When HfTi4N5 (I4/mmm) (+1.5% uniaxial strain along [110]) is calculated with r²SCAN, the density of states within about 0.2 eV of the Fermi level is 0.420 states/eV per atom, the energy relative to the unstrained cell is 3.631 meV/atom and the uniaxial stress, positive in tension is 7.398 GPa.
We ran r²SCAN on LaNiSn (P-62m) and found that its density of states within about 0.2 eV of the Fermi level is 0.311 states/eV per atom.
When VRu3 (P63/mmc) (+3.6% shear strain between [0001] and [11-20]) is calculated with r²SCAN, the density of states within about 0.2 eV of the Fermi level is 1.307 states/eV per atom, the energy relative to the unstrained cell is 5.618 meV/atom and the shear stress is 3.820 GPa.
When Si7C (Pm, #6) (+2% equibiaxial strain in (100)) is calculated with PBEsol, the density of states within about 0.2 eV of the Fermi level is 0.091 states/eV per atom, the energy relative to the unstrained cell is 10.14 meV/atom and the mean in-plane stress, positive in tension is 4.589 GPa.
When WRu2Al6 (Fmmm, #69) is calculated with optB88-vdW, the density of states within about 0.2 eV of the Fermi level is 0.724 states/eV per atom.
We ran PBEsol on BaSrRh2O6 (P3m1, #156) (+1.2% equibiaxial strain in (0001)) and found that its density of states within about 0.2 eV of the Fermi level is 0.577 states/eV per atom, its energy relative to the unstrained cell is 1.617 meV/atom and its mean in-plane stress, positive in tension is 1.825 GPa.
We ran OFR2 on Co2ZnSn4 (R-3m, #166) and found that its density of states within about 0.2 eV of the Fermi level is 0.496 states/eV per atom.
We ran r²SCAN on SrIrGe3 (I4mm, #107) (uniaxial [110] strain of +1.5%) and found that its density of states within about 0.2 eV of the Fermi level is 0.324 states/eV per atom, its energy relative to the unstrained cell is 1.426 meV/atom and its uniaxial stress, positive in tension is 1.543 GPa.
We ran MS-B86bl on PtLi7 (Fm-3m, #225) (+3% (001) biaxial strain, out-of-plane dimension fixed) (remark: doubtful: the k-mesh, or the interpolation on it, may be too coarse) and found that its density of states within about 0.2 eV of the Fermi level is 0.366 states/eV per atom.
We ran PBEsol on Ba3N (Cmme) and found that its density of states within about 0.2 eV of the Fermi level is 1.099 states/eV per atom.
We ran WC on ZnIn8 (I4/mmm) (at 2 GPa) and found that its density of states within about 0.2 eV of the Fermi level is 0.429 states/eV per atom.
When HfInTe2 (R-3m) (on the lattice of HfInSe2) is calculated with mBEEF, the density of states within about 0.2 eV of the Fermi level is 0.467 states/eV per atom and the mean Fermi velocity is 6.917 10⁵ m/s.
When manganese tetraboride (Pnnm, #58) (+3% equibiaxial strain in (100)) is calculated with PBEsol, the density of states within about 0.2 eV of the Fermi level is 0.168 states/eV per atom, the spin polarisation near the Fermi level is -23.12 %, the largest spin moment on one atom is 0.608 μB and the mean in-plane stress, positive in tension is 20.82 GPa.
When Co8PtIr (P3m1) is calculated with r²SCAN, the density of states within about 0.2 eV of the Fermi level is 0.739 states/eV per atom, the spin polarisation near the Fermi level is -50.20 % and the largest spin moment on one atom is 1.958 μB.
We ran LDA on ω-titanium and found that its density of states within about 0.2 eV of the Fermi level is 1.014 states/eV per atom and its mean Fermi velocity is 2.392 10⁵ m/s.
When Pd4Ag2MgZn (P4/mmm, #123) is calculated with PBEsol, the density of states within about 0.2 eV of the Fermi level is 0.274 states/eV per atom.
When bcc elemental tantalum (+1% equibiaxial strain in (111)) is calculated with r²SCAN, the density of states within about 0.2 eV of the Fermi level is 1.302 states/eV per atom, the mean Fermi velocity is 6.013 10⁵ m/s, the energy relative to the unstrained cell is 2.940 meV/atom and the mean in-plane stress, positive in tension is 2.507 GPa.
We ran PBEsol on Sc5SiSeS3 (Cm, #8) (-3.6% equibiaxial strain in (010)) and found that its density of states within about 0.2 eV of the Fermi level is 0.385 states/eV per atom, its energy relative to the unstrained cell is 42.37 meV/atom and its mean in-plane stress, positive in tension is -11.56 GPa.
Experimentally, unstrained MnPd2In (Fm-3m) has an ordered moment of 4.3 μB (powder, for Mn, neutron diffraction). When MnPd2In (Fm-3m, #225) (+1% equibiaxial strain in (001)) is calculated with PBEsol+SOC, the density of states within about 0.2 eV of the Fermi level is 0.482 states/eV per atom, the largest spin moment on one atom is 3.862 μB and the largest orbital moment on one atom, in size is 0.011 μB.
We ran vdW-DF-cx on Ru3Ga (Fm-3m, #225) (lattice fixed to that of Co3Ga) and found that its density of states within about 0.2 eV of the Fermi level is 1.057 states/eV per atom and its mean Fermi velocity is 2.280 10⁵ m/s.
We ran PBEsol on AlB2-type niobium diboride (P6/mmm, #191) and found that its density of states within about 0.2 eV of the Fermi level is 0.330 states/eV per atom and its mean Fermi velocity is 8.349 10⁵ m/s.
When ordered Hf0.25Zr0.75N (C2/m, #12) is calculated with r²SCAN, the density of states within about 0.2 eV of the Fermi level is 0.307 states/eV per atom.
We ran LDA on AgAuBi8 (C222, #21) (remark: doubtful) and found that its density of states within about 0.2 eV of the Fermi level is 0.390 states/eV per atom.
We ran LDA on VReFe4 (F-43m, #216) (-2% equibiaxial strain in (001)) and found that its density of states within about 0.2 eV of the Fermi level is 1.325 states/eV per atom, its spin polarisation near the Fermi level is 22.46 %, its largest spin moment on one atom is 0.764 μB, its magnetocrystalline anisotropy (positive for an easy axis) is -0.019 meV/atom, its magnetocrystalline anisotropy per volume (positive for an easy axis) is -0.284 MJ/m³ and its orbital moment of the most magnetic element is 0.020 μB.
When Hf2Zr2N3 (R3m, #160) (uniaxial [0001] strain of -1.6%) is calculated with r²SCAN, the density of states within about 0.2 eV of the Fermi level is 0.627 states/eV per atom, the energy relative to the unstrained cell is 3.641 meV/atom and the uniaxial stress, positive in tension is -5.405 GPa.
When Y2Ni2Zn (Immm) is calculated with HSE06, the density of states within about 0.2 eV of the Fermi level is 0.493 states/eV per atom.
We ran PBEsol on Ni7Zn (Fm-3m, #225) and found that its density of states within about 0.2 eV of the Fermi level is 1.256 states/eV per atom, its spin polarisation near the Fermi level is -64.03 %, its shear modulus (Hill average) is 96.00 GPa, its Young's modulus (Hill average) is 250.7 GPa, its elastic constant C11 is 288.6 GPa and its elastic constant C12 is 178.5 GPa.
We ran r²SCAN on HfSnTe4 (C2/m) (remark: doubtful) and found that its density of states within about 0.2 eV of the Fermi level is 0.324 states/eV per atom.
We ran PBEsol on TiFeSi2 (Fm-3m, #225) and found that its density of states within about 0.2 eV of the Fermi level is 0.974 states/eV per atom, its mean Fermi velocity is 2.523 10⁵ m/s, its spin polarisation near the Fermi level is 56.24 % and its largest spin moment on one atom is 0.928 μB.
When Ta4AuC2Sb (P-6m2) is calculated with optB88-vdW, the density of states within about 0.2 eV of the Fermi level is 0.305 states/eV per atom.
We ran PBEsol on strontium digallide (P6/mmm, #191) (uniaxial [1-100] strain of +4.5%) and found that its density of states within about 0.2 eV of the Fermi level is 0.501 states/eV per atom, its mean Fermi velocity is 5.047 10⁵ m/s and its uniaxial stress, positive in tension is 4.450 GPa.
When Ti3Co2NiSi3 (Cm, #8) (+1.5% (001) biaxial strain, out-of-plane dimension fixed) is calculated with optPBE-vdW, the density of states within about 0.2 eV of the Fermi level is 0.660 states/eV per atom.